Computed values

## rocksalt NpS
HSE06 results
remark: doubtful: the cells may be in different spin or electronic states, so their differences needn't come from the stated change
net magnetic moment: 2.0 μB/atom

## TaCu (Cmcm)
OFR2 results
volume: 15 Å³/atom

## Cu₂CaSiSSe₃ (Cm, #8)
PBEsol results
bulk modulus: 60 GPa

## chalcopyrite ZnSnAs₂, (001)-plane biaxial strain: +1.5%
HSE06 results
theoretical band gap: 0.5 eV
experimental value: unstrained ZnSnAs2 (I-42d): band gap 0.75 eV

## C2H6Cl5SeTa (Cmc21), at 2 GPa
rev-vdW-DF2 results
hole mass (harmonic mean over directions): 4.140 m_e

## ZnAl₂Te₄ (P4̄2m, #111)
SCAN0 results
theoretical band gap: 3.2 eV

## In4Bi2SeS (I-4m2)
rev-vdW-DF2 results
density of states within about 0.2 eV of the Fermi level: 0.320 states/eV per atom

## CaAu₄Sn (F4̄3m, #216)
WC results
remark: doubtful: it includes the strain energy of another functional's geometry
formation energy: -0.4 eV/atom

## P (R-3m), at 6 GPa
r²SCAN+D3(BJ) results
mean electron effective mass: 0.21 m_e
experimental value: P (black phosphorus, Cmce) at ambient pressure: electron mass 0.291 m_e (single crystal, cyclotron mass, field perpendicular to ac plane, 1.3-3.2 meV, cyclotron resonance)

## LiSr₂RuO₆ (I4/m, #87)
PBEsol results
net magnetic moment: 0.0 μB/atom

## C₈H₈O₂Te₂ (P1̄, #2), at 3 GPa
r²SCAN+D3(BJ) results
density of states within about 0.4 eV of the Fermi level: 0.087 states/eV per atom

## W₂TiSiC₄ (P3m1, #156)
r2SCAN results
volume: 12 Å³/atom